Calculations on ordered Sn1.5Si1.5Pb in No. 156 (-0.5% isotropic strain within the (10-10) plane) with DFT-PBEsol yield a volume of 30 Å³/atom.

With hybrid DFT (HSE06), we obtain for CaCu2Zn2 in I4/mmm a volume of 18 Å³/atom.

Calculations on Pb2AgLiI6 in No. 146 (P = 8 GPa) with r2SCAN+SOC yield a volume of 30 Å³/atom.

With DFT (r2SCAN), we obtain for BaFI in No. 187 a volume of 30 Å³/atom. Measurements on BaFI (P4/nmm) find a volume of 28.74 Å³/atom (diffraction).

Calculations on W3NbTa2 in No. 123 with PET-OMat-S (machine-learned potential) yield a volume of 17 Å³/atom.

With DFT-PBEsol, we obtain for Al2Pd2MgCa in No. 164 a volume of 19 Å³/atom.

With hybrid DFT (HSE06), we obtain for ZrGeO4 in I41/a a volume of 10 Å³/atom. In the lab, it shows a volume of 10.41 Å³/atom (diffraction).

With PET-OMat-S (machine-learned potential), we obtain for Ga2In2BN5 in No. 160 a volume of 12 Å³/atom.

Calculations on ordered Ba0.5Ca0.5Se in No. 194 with MACE-MPA-0+D3(BJ) (machine-learned potential) yield a volume of 30 Å³/atom.

Calculations on AlRbSi in No. 194 with DFT-PBEsol yield a volume of 30 Å³/atom.

With hybrid DFT (HSE06), we obtain for ordered In0.2Al0.8P in No. 160 (P = 1.5 GPa) a volume of 21 Å³/atom.

Calculations on AlTiO3 in No. 148 with PET-OMat-S (machine-learned potential) yield a volume of 10 Å³/atom.

Calculations on NiRe2O8 in P-3m1 with LDA+U yield a volume of 15 Å³/atom.

With DFT (r2SCAN), we obtain for rock-salt MgSe (-1.5% axial strain in the [111] direction) a volume of 20 Å³/atom.

Calculations on SnHfCd2O6 in No. 146 (+3% isotropic strain within the (0001) plane) with DFT-PBEsol yield a volume of 13 Å³/atom.

Calculations on ZnBeS2 in No. 160 (-0.8% isotropic strain within the (0001) plane) with MACE-MPA-0 (machine-learned potential) yield a volume of 17 Å³/atom.